First-principles data

With Stillinger-Weber (force field), we obtain for CdS (space group P42/mnm, tetragonal) a volume per atom of 27 A^3/atom. Measurements on CdS (F-43m) find a volume of 24.81 Å³/atom (diffraction).